{"compound": "pyrite-type HAlO2", "system": "+2.4% uniaxial strain along [001], other dimensions held", "method": "PBEsol", "hole mass (harmonic mean over directions) [m_e]": 1.067, "energy relative to the unstrained cell [meV/atom]": 5.061, "uniaxial stress, positive in tension [GPa]": 9.632}
{"compound": "Ag2MnSnS4", "space_group": "I-42m", "system": "-2% biaxial strain in the (001) plane", "method": "PBEsol", "volume [Å³ per atom]": 22.3}
{"compound": "WMoN2", "space_group": "Pmm2", "method": "PBEsol", "lattice constant a [Å]": 2.843, "lattice constant b [Å]": 2.850, "lattice constant c [Å]": 4.928, "density [g/cm³]": 12.80, "mean distance to the nearest neighbour [Å]": 2.158, "shortest distance from W to its first shell of neighbours [Å]": 2.143}
{"compound": "trigonal Ti10CuSn6 intermetallic", "space_group": "#162", "system": "+4.5% shear strain between [1-100] and [11-20]", "method": "PET-OMAD-S (machine-learned potential)", "energy relative to the unstrained cell [meV/atom]": 6.394, "shear stress [GPa]": 2.560}
{"compound": "rhombohedral Ge2ZrTiO6", "space_group": "#160", "system": "-1.2% uniaxial strain along [0001]", "method": "PBE", "energy relative to the unstrained cell [meV/atom]": 0.751, "uniaxial stress, positive in tension [GPa]": -1.234}
{"compound": "BiSbSe3", "system": "free-standing 2D crystal", "method": "LDA", "electron effective mass [electron masses]": 0.11}
{"compound": "Sn2GeSiO8", "space_group": "Imm2", "method": "r²SCAN", "theoretical band gap [eV]": 2.50}
{"compound": "orthorhombic TaW3Si3Ge", "space_group": "#25", "system": "-2.4% biaxial strain in the (100) plane", "method": "PBEsol", "lattice constant a [Å]": 2.809, "lattice constant b [Å]": 4.727, "lattice constant c [Å]": 8.832, "density [g/cm³]": 12.59, "mean distance to the nearest neighbour [Å]": 2.581, "shortest distance from Ta to its first shell of neighbours [Å]": 2.641}
{"compound": "tetragonal CdFe2O4 (cadmium ferrite)", "space_group": "#141", "system": "+1% biaxial strain in the (001) plane", "method": "PBEsol", "strain normal to the (001) plane [%]": -1.373}
{"compound": "tetragonal CuO (cupric oxide)", "space_group": "#131", "expt.": "CuO (C2/c): volume = 10.13 Å³/atom (diffraction)", "method": "MACE-MPA-0 (machine-learned potential)", "volume [Å³ per atom]": 11.2}
{"compound": "tetragonal silver yttrium indium sulfide Ag2YInS4", "space_group": "#82", "method": "LDA", "electron effective mass [electron masses]": 0.26}
{"compound": "rhombohedral CoNi2Fe2 intermetallic", "space_group": "#160", "method": "PET-OMat-S (machine-learned potential)", "volume [Å³ per atom]": 11.1}
{"compound": "rhombohedral B2NP", "space_group": "#160", "system": "+2.4% uniaxial strain along [0001], other dimensions held", "method": "GFN1-xTB (tight binding)", "remark": "without LO-TO splitting", "highest zone-center phonon [cm⁻¹]": 910}
{"compound": "trigonal MoVS3Se", "space_group": "#156", "system": "-0.75% uniaxial strain along [1-100]", "method": "PBE+D3(BJ)", "density of states within about 0.2 eV of the Fermi level [states/eV per atom]": 0.239, "spin polarisation near the Fermi level [%]": -27.60, "largest spin moment on one atom [μB]": 0.718, "energy relative to the unstrained cell [meV/atom]": 0.617, "uniaxial stress, positive in tension [GPa]": -1.361}
{"compound": "trigonal Ga3As2P", "space_group": "#156", "system": "on the lattice of In3As2P", "method": "PBEsol", "remark": "doubtful", "shear modulus (Hill average) [GPa]": 30.00, "Young's modulus (Hill average) [GPa]": 60.37, "elastic constant C11 [GPa]": 61.49, "elastic constant C12 [GPa]": 2.40, "elastic constant C13 [GPa]": -2.66, "elastic constant C33 [GPa]": 66.29}
{"compound": "monoclinic GeSSe", "space_group": "#11", "method": "LDA", "remark": "doubtful: it includes the strain energy of another functional's geometry", "formation energy [eV per atom]": -0.24}
{"compound": "24R-silicon carbide", "system": "+1.2% biaxial strain in the (0001) plane", "method": "PBE", "energy relative to the unstrained cell [meV/atom]": 5.237, "mean in-plane stress, positive in tension [GPa]": 6.588}
{"compound": "D019 Ti3Ga", "system": "-1.5% uniaxial strain along [11-20]", "expt.": "unstrained Ti3Ga (P63/mmc): volume = 16.54 Å³/atom (diffraction)", "method": "AM05", "volume [Å³ per atom]": 15.6}
{"compound": "rhombohedral molybdenum silver sulfide Mo6AgS8", "space_group": "#148", "system": "+1.5% uniaxial strain along [1-100]", "method": "PBE", "energy relative to the unstrained cell [meV/atom]": 0.850, "uniaxial stress, positive in tension [GPa]": 0.962}
{"compound": "ZrSnS4", "space_group": "Cmmm", "method": "PBEsol", "volume [Å³ per atom]": 22.7}
{"compound": "V4AlSe8", "space_group": "F-43m", "method": "SevenNet-0 (machine-learned potential)", "formation energy [eV per atom]": -0.79}
{"compound": "TaNb3P4", "space_group": "C2", "system": "+3% biaxial strain in the (001) plane", "method": "PBEsol", "theoretical band gap [eV]": 0.00}
{"compound": "trigonal Ge5Si", "space_group": "#156", "method": "MACE-MPA-0 (machine-learned potential)", "volume [Å³ per atom]": 22.8}
{"compound": "In5P4Sb", "space_group": "I-4m2", "system": "+1% uniaxial strain along [100]", "method": "PBEsol", "volume [Å³ per atom]": 27.2}
{"compound": "cubic gallium oxide Ga3O4", "space_group": "#227", "method": "LDA", "density of states within about 0.4 eV of the Fermi level [states/eV per atom]": 0.206}
{"compound": "PtNiSi2", "space_group": "P4mm", "system": "+3% uniaxial strain along [100]", "method": "rev-vdW-DF2", "density of states within about 0.2 eV of the Fermi level [states/eV per atom]": 0.275, "mean Fermi velocity [10⁵ m/s]": 5.467, "energy relative to the unstrained cell [meV/atom]": 2.798, "uniaxial stress, positive in tension [GPa]": 2.233}
{"compound": "Ba4Cu2O3Se3", "space_group": "Cm", "method": "MACE-MPA-0 (machine-learned potential)", "remark": "doubtful: it relaxed to a cell whose proportions differ from the given one's by over 8%", "lowest optical phonon at the zone centre (negative if imaginary) [cm⁻¹]": 17.85}
{"compound": "FeCoNi", "space_group": "Imm2", "system": "+3% biaxial strain in the (001) plane", "expt.": "unstrained Fe0.333Co0.333Ni0.333 (alloy, Fm-3m): saturation moment per atom = 1.702 μB (5 K, SQUID magnetometry)", "method": "r2SCAN+rVV10", "magnetic moment [μB per atom]": 1.80}
{"compound": "rhombohedral ScSbSe2Te", "space_group": "#160", "method": "PET-OMAD-S+D3(BJ) (machine-learned potential)", "shear modulus (Hill average) [GPa]": 32.25, "Young's modulus (Hill average) [GPa]": 80.10, "elastic constant C11 [GPa]": 88.69, "elastic constant C12 [GPa]": 24.81, "elastic constant C13 [GPa]": 37.22, "elastic constant C33 [GPa]": 91.31}
{"compound": "monoclinic Ga6AsSb5", "space_group": "#8", "method": "PET-MAD-S 1.6 (machine-learned potential)", "formation energy [eV per atom]": -0.26}
{"compound": "cubic TiZn intermetallic", "space_group": "#221", "system": "on the lattice of MnZn", "method": "HSEsol", "theoretical band gap [eV]": 0.00}
{"compound": "orthorhombic VWCN", "space_group": "#31", "method": "PET-MAD-S 1.6 (machine-learned potential)", "volume [Å³ per atom]": 9.6}